Computed values

According to M06-SX, Li2CdSnBr6 [R3] (-0.75% biaxial strain in the (10-10) plane) has a theoretical min. direct gap of 3.800 eV.
At the rSCAN level, trigonal Mg2N2Zr [P-3m1] (uniaxial strain ∥ [0001]: -3%, transverse dimensions constant) shows a density of states within about 0.2 eV of the Fermi energy of 0.229 states/eV per atom, an energy relative to the unstrained structure of 9.222 meV atom⁻¹ and a uniaxial tensile stress (negative in compression) of -7.366 GPa.
According to PBEsol, monoclinic HgOSeY [C2] (in the unit cell of HgBiOSe) has an average distance from each atom to its closest neighbor of 2.372 Å and an avg. NN distance at the Y site (4 neighbors) of 2.238 Å.
At the PBEsol level, tetragonal CuIr2Zn [P4mm] shows an elastic Debye temperature θ_D of 352.3 K.
According to r2SCAN, orthorhombic NbSiW [Fmmm] (in the unit cell of HfWSi) has a room-temperature resistivity of 68 μΩ cm.
At the LDA level, tetragonal CaF4Pb [P4/mmm] shows a ΔE_mix vs. Fm-3m CaF2 and Fm-3m PbF2 of 20.59 meV atom⁻¹.
According to PET-OMat-S (machine-learned potential), TiZnBi [I4/mmm] (+5.4% shear strain between [110] and [001]) has a lowest q = 0 optical phonon frequency ν_opt (minus sign if imaginary) of 54.93 1/cm.
At the PBEsol level, tetragonal AlInNi2Pd2Ti2 [P-4m2] (in the unit cell of Ti2Pd2Au2InAl) shows a density of states within about 0.2 eV of the Fermi energy of 0.879 states/eV per atom.
According to r2SCAN, monoclinic AgLi2PSSe3 [Cm] has a cell volume per atom of 22 Å^3/atom.
According to HSE06, monoclinic RhV [P2/m] ((001)-plane biaxial strain: -1%) has a density of states within about 0.2 eV of the Fermi energy of 0.463 states/eV per atom, an energy relative to the unstrained structure of 3.458 meV atom⁻¹ and a mean in-plane stress σ_∥ (positive = tensile) of -4.128 GPa.
At the rVV10 level, trigonal S3Se2Sn3Te [P3m1] shows an elastic constant C33 of 32.44 GPa, an elastic constant C44 of 8.16 GPa and a Poisson's ratio (Hill) of 0.309.
According to PBEsol, La2PdCuGe2 [P-6m2] (+2.4% uniaxial strain along [1-100], other dimensions held) has a density of states within about 0.2 eV of the Fermi energy of 0.719 states/eV per atom, an energy relative to the unstrained structure of 6.044 meV atom⁻¹ and a uniaxial tensile stress (negative in compression) of 3.530 GPa.
According to r2SCAN, monoclinic AuGaS2 [Cc] has a unit-cell parameter a of 8.640 Å, a b lattice parameter of 8.612 Å, a c-axis lattice parameter of 6.262 Å, a density of 6.266 g/cm³ and an interaxial angle β in the conventional cell of 131.2 degrees.
At the HSE06 level, tetragonal CdHg4La [P4/mmm] (in the unit cell of Mg4LaCd) shows a lowest q = 0 optical phonon frequency ν_opt (minus sign if imaginary) of 30.98 1/cm.
At the rigid-ion Morse (force field) level, rhombohedral CaMnO6Si2 [R-3] (uniaxially strained by -1% along [11-20]) shows an energy relative to the unstrained structure of 0.504 meV atom⁻¹ and a uniaxial tensile stress (negative in compression) of -1.288 GPa.
In experiments on unstrained S2Si (bulk chain structure of edge-sharing tetrahedra, Ibam), the highest zone-centre phonon is 630 cm⁻¹ (Raman). At the PBEsol level, HP3-S2Si ((001)-plane biaxial strain: +1.6%) (remark: without LO-TO splitting) shows a highest optical phonon frequency at Γ of 540 1/cm.
According to PET-OMat-S (machine-learned potential), rhombohedral B2BaGeO6 [R-3] has a lowest q = 0 optical phonon frequency ν_opt (minus sign if imaginary) of 89.78 1/cm, a Tr(κ_L)/3 at room temperature of 4.798 W/(m·K), a lattice thermal conductivity κ_⊥ (normal to c) at room temperature of 5.513 W/(m·K), a phonon thermal conductivity along the c-axis at room temperature of 3.368 W/(m·K) and an isotropic average of the lattice thermal conductivity tensor at room temperature in the absence of isotopic disorder of 4.852 W/(m·K).
According to PBEsol+SOC, Y3SnC [Pm-3m] has a density of states within about 0.4 eV of the Fermi energy of 0.429 states/eV per atom.
According to r2SCAN, Li2HgSnSSe3 [Cm] has a static dielectric constant of 11.
According to PBEsol, cubic AgCaEuMg [F-43m] (remark: not the ground state) has a heat of formation of -0.1 eV per atom.
At the r2SCAN level, orthorhombic NbRbSe3 [Cmc21] ((001)-plane biaxial strain: +2%, cell clamped out of plane) shows an energy relative to the unstrained structure of 2.819 meV atom⁻¹ and a mean in-plane stress σ_∥ (positive = tensile) of 0.715 GPa.
At the r2SCAN level, trigonal Hg3Se2Te [P3m1] shows a heat of formation of -0.2 eV per atom.
According to r2SCAN, A15 AuV3 ((110)-plane biaxial strain: +1.6%, cell clamped out of plane) has an average distance from each atom to its closest neighbor of 2.509 Å, a d_min(V–first shell) of 2.428 Å and a largest V–ligand distance in the first coordination shell of 3.014 Å.
According to HSE06, orthorhombic GeHfO8Si2 [Cmm2] has a theoretical bandgap energy of 4.7 eV.
At the HSE06 level, orthorhombic AgAt2H4Li5 [C222] shows a heat of formation of -0.6 eV per atom.
At the PET-OMat-S (machine-learned potential) level, cubic CuMgTiZn [F-43m] (under an applied pressure of 15 GPa) shows a cell volume per atom of 14 Å^3/atom.
According to AM05, YTaN2 [P63/mmc] has a heat of formation of -1.5 eV per atom.
According to rev-vdW-DF2, Ti3Sb [Pm-3m] has a heat of formation of -0.4 eV per atom.
According to SevenNet-0 (machine-learned potential), SnSiC [P-3m1] (-1.5% uniaxial strain along [1-100]) has an energy relative to the unstrained structure of 0.724 meV atom⁻¹ and a uniaxial tensile stress (negative in compression) of -0.773 GPa.
At the PBEsol level, rhombohedral Al2In3N3P2 [R3m] shows a density of states within about 0.2 eV of the Fermi energy of 0.066 states/eV per atom.
At the PBEsol level, orthorhombic ordered Ga0.8Al0.2P [Imm2] shows a lowest q = 0 optical phonon frequency ν_opt (minus sign if imaginary) of 80.48 1/cm, an average electronic part of the relative permittivity of 10.12, a Tr(κ_L)/3 at room temperature of 47.34 W/(m·K), an isotropic average of the lattice thermal conductivity tensor at room temperature in the absence of isotopic disorder of 48.84 W/(m·K) and a directionally averaged long-wavelength refractive index of 3.181.
According to PBEsol+SOC, hexagonal AuPt3 [P-6m2] has a density of states within about 0.2 eV of the Fermi energy of 1.225 states/eV per atom.